First-principles data

At the r²SCAN level, RbMnBrCl3 [R3] shows a calculated minimum direct energy gap of 1.22 eV. At the r²SCAN level, Cs2TlGaF6 [Fm-3m] shows a bulk elastic modulus of 42 GPa. According to DD-r²SCANH with spin-orbit coupling, Hf2LaNaO6 [R3, #146] has an offset of the lowest direct gap above the band gap computed with DD-r²SCANH of 0.00 eV. According to r²SCAN+U+rVV10, FeCs4SbCl12 [P4/mmm, #123] has a calculated density of 3.54 g/cm³ and a decomposition energy (negative if stable) of -31 meV per atom. According to r²SCAN+U, Tc2V3F14 [P-1, #2] has a magnetic moment per atom of 0.16 μ_B/atom. According to r²SCAN+U+rVV10, RaMnO4B [P-6, #174] has a calculated density of 6.27 g/cm³ and a decomposition energy (negative if stable) of 64 meV per atom. According to r²SCAN, BaO6 [C2/c, #15] has a magnetic moment per atom of 0.57 μ_B/atom. At the r²SCAN level, Zn14Ni8Lu7 [Fm-3m, #225] shows a volume per atom of 15.8 Å³/atom. According to r²SCAN, NiSc2P2 [P63/mmc, #194] has a calculated density of 4.29 g/cm³, a decomposition energy (negative if stable) of 19 meV per atom, an E_coh per atom of 5.32 eV atom⁻¹ and a DOS(EF) of 0.35 per eV per atom. At the r²SCAN level, Pd2CuNa6O6 [Immm, #71] shows a volume per atom of 13.3 Å³/atom. At the r²SCAN level, OsW2B2 [Cmmm, #65] (no spin) shows a shear modulus of 181 GPa and a tensile modulus of 466 GPa. At the r²SCAN+rVV10 level, V3O2F4 [Pbcn, #60] shows a volume per atom of 11.1 Å³/atom. According to r²SCAN+U, KU4O12H3 [R3, #146] has a ΔEf of -2.80 eV atom⁻¹. At the r²SCAN level, Co4Cu3CaO12 [Immm, #71] (remark: the magnetic order is undecided) shows a magnetic moment per atom of 0.05 μ_B/atom. According to r²SCAN, NiTa5Si2 [I4/mcm, #140] has a calculated density of 13.50 g/cm³, an E_coh per atom of 7.17 eV atom⁻¹ and a DOS(EF) of 0.82 per eV per atom. At the r²SCAN level, CaAuBi [R3m] shows a ΔEf of -0.77 eV atom⁻¹. At the r²SCAN level, CsAgSe [P4/nmm] shows a ΔEf of -0.78 eV atom⁻¹. According to r²SCAN, Pt4RhCe2Si3 [P4/nmm, #129] has a volume per atom of 17.8 Å³/atom. According to r²SCAN+D4, CNSeI [Pnma] has a ΔEf of 0.48 eV atom⁻¹. According to r²SCAN+rVV10, KTe [P-62m, #189] has a shear modulus of 8 GPa and a tensile modulus of 20 GPa. According to r²SCAN+D4, Si2H6S [Pnn2, #34] has a ΔEf of -0.14 eV atom⁻¹. According to r²SCAN, TmPtZn4 [P63/mmc] has a calculated density of 10.52 g/cm³, a decomposition energy (negative if stable) of 4 meV per atom and a DOS(EF) of 0.41 per eV per atom. At the GGA-PBE level, InTeBr [P21/c] shows a volume per atom of 40.7 Å³/atom. Measurements on InTeBr (P21/c) find a volume of 34.31 Å³/atom (diffraction). According to HSE06, RuKO3 [P63/mmc, #194] has a calculated minimum direct energy gap of 2.40 eV. At the PBE0 level, ZnHgRb2F6 [Fm-3m, #225] shows a calculated electronic band gap of 4.51 eV. At the r²SCAN level, AlRh2Np [I4/mmm, #139] shows a volume per atom of 17.1 Å³/atom. At the r²SCAN level, MgPoO3 [P63, #173] shows a calculated electronic band gap of 4.01 eV. At the r²SCAN+rVV10 level, InGe2I4Cl [Fmm2, #42] shows a magnetic moment per atom of 0.00 μ_B/atom. At the GGA-PBE level, HfNCl [R-3m, #166] shows a volume per atom of 19.3 Å³/atom. According to HSE06, CdHgTe2 [P212121, #19] has a calculated minimum direct energy gap of 1.26 eV. According to r²SCAN, CeTlNa3O5 [P-1, #2] (no spin) has a volume per atom of 13.8 Å³/atom. According to r²SCAN, RuSiAt [P21/c, #14] has a calculated density of 8.52 g/cm³.